Simulation summary

Within RPBE, an atomically thin sheet of TiS2 (titanium disulfide) (No. 164) (3 layers) is found to have a WF of 5.71 eV.
The (0 0 1) face of NiAs2 (nickel diarsenide) (No. 15) (7.9 Å film) was studied in PBEsol, where its average nearest-neighbor distance equals 2.328 Å, its distance between the top and bottom atomic planes of the slab equals 6.610 Å and its minimum nearest-neighbour distance equals 2.305 Å.
Within r2SCAN, a neutral interstitial Cu atom (Cu_i) in Ge2BiSb3Te8 (No. 1) (28-atom cell, from the pure elements) (remark: doubtful: it includes the strain energy of another functional's geometry) is found to have a ΔE_f of 0.58 eV.
Within PBE, S substituting for P (next to 3 Al and 1 Ga) in Ga2Al3P2As3 (Cm) (12.5% S) is found to have a lattice parameter a of 20.81 Å, a b-axis length of 3.985 Å, a lattice parameter c of 5.643 Å, an average distance from the dopant site to its 4 nearest neighbors of 2.477 Å and a volume change per atom of 0.362 %.
Measurements on SiO2 (amorphous) find an ionisation energy of 9.4 eV. The (001) surface of stishovite (SiO2) (P42/mnm) (6.7 Å film) was studied in HSE06@PBE, where its ionization potential (IP) equals 8.26 eV.
Within PET-OMat-S (machine-learned potential), a neutral Hf vacancy in HfTeS2 (P21/m) (32-atom cell, from the pure elements) (remark: doubtful: it includes the strain energy of another functional's geometry) is found to have a ΔE_f of 5.68 eV.
Within PBEsol, a (1 0 0)-oriented ordered W0.5Mo0.5B surface (No. 119) (7.8 Å film) is found to have a γ_surf of 4.03 J m⁻².
NaAuO2 (sodium aurate) (No. 12) was studied in PBE, where its volume per atom equals 14.3 Å³/atom.
Within SCAN, Rb3NaF4 (Pm-3m) (remark: doubtful: it includes the strain energy of another functional's geometry) is found to have an energy of mixing ΔE_mix (reference states: NaF and RbF, both in space group Fm-3m) of 102.4 meV atom⁻¹.
Within PBEsol, a (0 1 0)-oriented LiSbSe2 surface (No. 8) (11.2 Å film) is found to have an electron affinity χ of 4.49 eV.
A (11-20) slab of CrNbC2 (about 7 Å thick (on the ordered crystal's own axes), with Hf for the outermost Cr) was studied in r2SCAN (remark: doubtful), where its D(E) averaged from about 0.2 eV below to about 0.2 eV above E_F equals 0.480 states/eV per atom.
Within PW91, a neutral P vacancy in Pt10AuAlP2 (Pmmm) (28-atom cell) is found to have a D(E) averaged from about 0.4 eV below to about 0.4 eV above E_F of 0.651 states/eV per atom.
Within PBE+D3(BJ), an atomically thin sheet of ordered InTe0.5Se0.5 (No. 160) (1 layer) (remark: doubtful) is found to have an ionization potential (IP) of 5.28 eV.
A substitutional Nb impurity at the Ta site (Nb_Ta) in TaWSi4 (No. 65) (1 in 6) was studied in r2SCAN, where its D(E) averaged from about 0.4 eV below to about 0.4 eV above E_F equals 0.236 states/eV per atom.
Within PBE+D3(BJ), an atomically thin sheet of YCI (No. 12) (2 layers) is found to have an average nearest-neighbor distance of 2.245 Å, a geometric thickness (center to center of the outermost atoms) of 17.34 Å and an average layer-to-layer distance of 10.38 Å.
Measurements on NbC (Fm-3m) find a volume of 11.16 Å³/atom (diffraction). Within PBEsol, rocksalt niobium monocarbide is found to have a volume per atom of 11.0 Å³/atom.
A substitutional Ge impurity at the Ga site (Ge_Ga) in V6GaSi (No. 200) (1 in 4) was studied in PBE (remark: doubtful), where its D(E) averaged from about 0.4 eV below to about 0.4 eV above E_F equals 1.248 states/eV per atom.
The (100) surface of T′-La2CuO4 (I4/mmm) (7.9 Å film) was studied in r2SCAN, where its WF equals 4.62 eV.
Within PET-OMAD-S (machine-learned potential), NaY2CuS4 (No. 63) is found to have a bulk modulus of 58 GPa.
Within r2SCAN+rVV10, La2FeAlO6 (No. 148) (remark: not the ground state) is found to have a maximum spin magnetic moment on a single atom of 3.913 μ_B.
Measurements on Ta2O5 (phase not stated) find a band gap of 4.0 eV (n-type). Within HSE06@PBE, Ta2O5 (tantala) (No. 10) is found to have a calculated largest spacing between adjacent energy levels near the Fermi level of 3.942 eV and a calculated highest occupied to lowest unoccupied eigenvalue gap of 3.942 eV.
Within PBE, a (11-20)-oriented ordered ZrCoP0.5Sb0.5 surface (No. 160) (8.3 Å film) is found to have a WF of 3.77 eV.
Within PBE, a substitutional Bi impurity at the Ta site (Bi_Ta) (3-fold site) in Ta3CN2 (No. 38) (5.56% Bi) is found to have a lattice parameter a of 2.928 Å, a b-axis length of 9.356 Å, a lattice parameter c of 5.256 Å, an average distance from the dopant site to its 3 nearest neighbors of 2.350 Å and a volume change per atom of 1.763 %.
When In2O3 (Ia-3) is measured, the electron affinity is 4.3 eV. Within HSE06@PBE, a (0001)-oriented corundum-type indium(III) oxide surface (No. 167) (4.9 Å film) is found to have an electron affinity χ of 4.26 eV.